Simulation summary

At the vdW-DF-cx level, Cs2LiInF6 in P-3m1 (remark: without LO-TO splitting) shows a highest zone-center phonon frequency of 541 cm⁻¹.

According to PBEsol+SOC, NbVRh2Pt2Zn2 in C222 has a density of states within about 0.2 eV of the Fermi level of 0.547 states/eV per atom, a largest spin moment on one atom of 0.543 μB and a largest orbital moment on one atom, in size of 0.026 μB.

According to PET-OMAD-S (machine-learned potential), tetragonal Na₂BaSrBi₂ in #115 has a volume of 40.1 Å³ per atom.

According to PBEsol, rutile germanium dioxide in #136 has a static dielectric constant of 13.9. Experimentally, it has a static permittivity of 14.5 (single crystal, in the basal plane, infrared reflectance).

According to r2SCAN, HfNbVN3 in Cm has a mean distance from the Hf site to its 6 nearest neighbours of 2.226 Å.

At the LDA level, cubic MoRu in #221 (remark: doubtful) shows a density of states within about 0.2 eV of the Fermi level of 2.150 states/eV per atom and a largest spin moment on one atom of 0.000 μB.

At the r2SCAN level, trigonal LiNi₂Au₉ in #164 shows a volume of 16.0 Å³ per atom.

According to vdW-DF-C09, orthorhombic MgCdInBi in #47 (remark: doubtful: the differences between the cells may be largely numerical noise or rounding; without LO-TO splitting) has a highest zone-center phonon frequency of 195 cm⁻¹.

At the r2SCAN+rVV10+SOC level, orthorhombic MgCd₃Te₂S₂ in #42 shows a mean electron effective mass of 0.16 electron masses.

According to HSE03, tetragonal CoPdSn₄ in #123 has a volume of 20.8 Å³ per atom.

At the PBEsol level, rhombohedral V₃Mo₃Ni₂ in #155 shows a density of states within about 0.4 eV of the Fermi level of 1.249 states/eV per atom, a spin polarisation near the Fermi level of 0.80 %, a shear modulus (Hill average) of 107.3 GPa, a Young's modulus (Hill average) of 280.5 GPa, a highest zone-centre vibration of the computed cell of 312.1 cm⁻¹ and a largest spin moment on one atom of 0.070 μB.

At the PBEsol level, Sc2SnSe in R-3m (on the lattice of Sc2GeSe) (remark: without LO-TO splitting) shows a highest zone-center phonon frequency of 290 cm⁻¹.

According to PBEsol, orthorhombic Pb₂Sb₂O₄BrCl in #38 (uniaxial [001] strain of +0.8%) has a lowest optical phonon at the zone centre (negative if imaginary) of 59.54 cm⁻¹, a mean electronic relative permittivity of 6.148 and a long-wavelength refractive index (mean over directions) of 2.479.

At the PBEsol+DMFT level, trigonal Hf₂ZrTiN₄ in #156 shows a calculated band gap of 0.00 eV.

According to PBEsol, HgCdSSe in P63mc (remark: without LO-TO splitting) has a highest zone-center phonon frequency of 273 cm⁻¹.

According to PET-OMAD-S (machine-learned potential), hexagonal YTlSe₂ in #194 has an elastic constant C44 of 22.43 GPa, a Poisson's ratio (Hill average) of 0.280, a longitudinal speed of sound in a polycrystal of 3.249 km/s, a transverse speed of sound in a polycrystal of 1.797 km/s and an elastic Debye temperature of 196.8 K.

According to HLE16, zinc selenide (external pressure of 2 GPa) has a mean electronic relative permittivity of 5.115, a long-wavelength refractive index (mean over directions) of 2.262 and a birefringence (extraordinary less ordinary index) of 0.000. Experiment gives ZnSe (F-43m) at ambient pressure a refractive index of 2.4 (mean value). Experiment gives ZnSe (cubic, F-43m) at ambient pressure an electronic permittivity of 5.9.

At the BEEF-vdW level, KAuSe2 in P4/mbm (-2% biaxial strain in the (100) plane) shows a calculated band gap of 0.88 eV.

According to PBEsol, tetragonal Zn₆SeTe₅ in #115 has a mean electron effective mass of 0.09 electron masses.

According to PBEsol, trigonal Cs₄Sn₃PbSb₄ in #156 ((101̄0) plane strained biaxially by -0.8%) has a calculated smallest direct gap of 0.480 eV.

At the HSE06+D3(BJ) level, monoclinic HfSnSe₂Te₂ in #12 ((100) plane strained biaxially by +2%) shows a volume of 27.4 Å³ per atom.

At the optPBE-vdW level, tetragonal CaPtFeSi₂ in #119 shows a formation energy of -0.70 eV per atom.

According to HSE06, orthorhombic PdPtSn₂ in #31 has a formation energy of -0.68 eV per atom.

According to OFR2, monoclinic Ta₄GeP₃ in #5 has a volume of 16.1 Å³ per atom.